crystal, symmetry, theory, cell volume per atom [Å³ per atom], measured
LiThSb2, "Pbcm, #57", optB86b-vdW, 25.6, -
Sr4HfSb4, "P-43n, #218", r2SCAN+rVV10, 36.6, -
Cu2S, "Pn-3m, #224", HSE06 hybrid DFT, 20.5, Cu2S (P43212): volume = 15.02 Å³/atom (diffraction)
LuScPtB3C3Bi, "R3, #146", r2SCAN meta-GGA, 14.7, -
AgGeS, P-3m1, HSEsol, 22.0, -
EuCuIn4, "Cmcm, #63", r2SCAN meta-GGA, 23.5, volume = 23.38 Å³/atom (diffraction)
CrWO4, P-421m, HSE06 hybrid DFT, 10.5, -
PtAuInBi, P-6m2, r2SCAN meta-GGA, 22.8, -